With HSEsol, we obtain for KCaP (P6_3/mmc, hexagonal) a calculated E_g (direct) of 2.03 eV, a ρ of 2.48 g/cm^3 and a formation energy with respect to competing phases of 107 meV atom⁻¹.
With HSEsol, we obtain for Rb2Cu3GaTe4 (C222, orthorhombic) a calculated E_g (direct) of 1.14 eV, a ρ of 5.73 g/cm^3 and a formation energy with respect to competing phases of 12 meV atom⁻¹.
With HSE06, we obtain for Rb2PtI2Cl4 (I4/mmm, tetragonal) a calculated E_g (direct) of 1.79 eV.
With PBE, we obtain for BaZrF6 (R-3, rhombohedral) a calculated E_g (direct) of 6.66 eV.
With PBE, we obtain for Cs2HfP2 (Ibam, orthorhombic) a calculated E_g (direct) of 0.85 eV.
With HSE06, we obtain for KFe2S3 (Cmcm, orthorhombic) a calculated E_g (direct) of 2.49 eV.
Calculations on K2PdBr4 (P4/mmm) with HSE06 yield a calculated E_g (direct) of 2.52 eV. As measured, it has an optical gap of 1.82 eV (single crystal, 8 K, optical absorption).
Calculations on Cr2OF5 (C2, monoclinic) with r²SCAN+U+rVV10 yield a calculated E_g (direct) of 0.91 eV.
With HSE06, we obtain for Ta5O8Cl7 (Cmmm, orthorhombic) a calculated E_g (direct) of 1.88 eV.
Calculations on Cs2PbTa2O7 (Imm2, orthorhombic) with HSE06 yield a calculated E_g (direct) of 4.77 eV.
Calculations on K2AgSbI6 (P-3, trigonal) with HSE06 yield a calculated E_g (direct) of 3.20 eV.
With HSE06, we obtain for KCo2O4 (P2_1/m, monoclinic) a calculated E_g (direct) of 2.19 eV.